DFT results

Tl2RuCl2Br4 (C2/m), -2.25% biaxial strain in the (010) plane; GGA-PBEsol; volume: 26.4 Å³ per atom
hexagonal LuF3 (No. 194); HSE06 hybrid DFT; volume: 11.2 Å³ per atom
cubic CuNi4Ti (No. 216), at 10 GPa; r2SCAN meta-GGA; volume: 11.1 Å³ per atom
tetragonal Cu4SrSb4 (No. 87); HSE06 hybrid DFT; volume: 23.1 Å³ per atom
CaScMg4Cu4 (P-1); HSE12s; volume: 20.6 Å³ per atom
monoclinic C4H10Se (No. 4), at 4 GPa; PET-OMAD-S+D3(BJ) (machine-learned potential); volume: 7.1 Å³ per atom
rhombohedral VRe3S4Te4 (No. 160); GGA-PBEsol; volume: 20.8 Å³ per atom
Hf2TiSiC4 (P3m1), P3m1 order with 10% unlike pairs; GGA-PBEsol; volume: 13.6 Å³ per atom
rhombohedral InGa2AgSc4 (No. 166); r2SCAN meta-GGA; volume: 20.1 Å³ per atom
monoclinic ScYSe2O6F2 (No. 6), -0.8% isotropic strain within the (010) plane; r2SCAN meta-GGA; volume: 15.3 Å³ per atom
rhombohedral Zn4CuLi3Pd4Ba4 (No. 160); HSE06 hybrid DFT; volume: 24.7 Å³ per atom
hexagonal Zn4AuHf (No. 191), uniaxial [0001] strain of -0.8%; GGA-PBEsol; volume: 15.3 Å³ per atom
TaCo2 (Fd-3m), -1.5% uniaxial strain along [111]; GGA-PBEsol; volume: 12.1 Å³ per atom [measured: unstrained TaCo2 (Fd-3m): volume 12.59 Å³/atom (diffraction)]
m-ZrO2; vdW-DF2; volume: 12.7 Å³ per atom [measured: volume 11.70 Å³/atom (diffraction)]
tetragonal InCs2Cl5 (No. 123), uniaxial [100] strain of -0.5%; PET-OMat-S (machine-learned potential); volume: 38.0 Å³ per atom
rhombohedral Cd6MgSe5Te2 (No. 160); PET-MAD-S 1.6 (machine-learned potential); volume: 30.3 Å³ per atom
trigonal Cu7MgS5Se3 (No. 156), +0.5% isotropic strain within the (0001) plane; PET-MAD-S 1.6 (machine-learned potential); volume: 19.0 Å³ per atom
monoclinic Cd2ZnCo2La4 (No. 6), -1.5% isotropic strain within the (001) plane; MACE-MPA-0 (machine-learned potential); volume: 24.9 Å³ per atom
tetragonal Zn4Cu3Mn (No. 123), +1.5% isotropic strain within the (100) plane; GGA-PBEsol; volume: 12.6 Å³ per atom
monoclinic Ni8RhTi2 (No. 12); MACE-MPA-0 (machine-learned potential); volume: 12.0 Å³ per atom
rhombohedral NbCsO3 (No. 160); r2SCAN meta-GGA; volume: 15.4 Å³ per atom [measured: NbCsO3 (P21/c): volume 18.67 Å³/atom (diffraction)]
Na2CaHfTe4 (P2/m), +2% biaxial strain in the (010) plane; PET-MAD-S 1.6+D3(BJ) (machine-learned potential); volume: 30.3 Å³ per atom
CuAl (P-6m2); N12 (remark: doubtful: it relaxed to a cell whose proportions differ from the given one's by over 8%); volume: 14.8 Å³ per atom [measured: CuAl (C2/m): volume 14.03 Å³/atom (diffraction)]
monoclinic C2H6Zn (No. 14); HSE06+D3; volume: 10.0 Å³ per atom [measured: volume 10.61 Å³/atom (150 K, diffraction)]
cubic CdPd7 (No. 225), -1.2% isotropic strain within the (110) plane; GGA-PBEsol; volume: 14.8 Å³ per atom
rhombohedral CdHg4S3Se2 (No. 160); GGA-PBEsol; volume: 21.3 Å³ per atom
triclinic WCuO4 (No. 2), uniaxial [001] strain of +3%; PET-OMAD-S (machine-learned potential); volume: 11.3 Å³ per atom [measured: unstrained WCuO4 (P-1): volume 11.10 Å³/atom (diffraction)]
tetragonal Sn2Rh (No. 140); LAK; volume: 20.7 Å³ per atom [measured: volume 19.37 Å³/atom (diffraction)]
Sr4ZnCdSi4O2S12 (P-4), +1% uniaxial strain along [100]; MACE-MPA-0 (machine-learned potential); volume: 23.6 Å³ per atom
orthorhombic MnB4 (No. 71); GGA-PBEsol; volume: 7.2 Å³ per atom [measured: MnB4 (C2/m): volume 7.33 Å³/atom (diffraction)]
orthorhombic PdGe2 (No. 64); HSE06 hybrid DFT; volume: 17.3 Å³ per atom
monoclinic AlCuNi2 (No. 10); GGA-PBEsol; volume: 11.3 Å³ per atom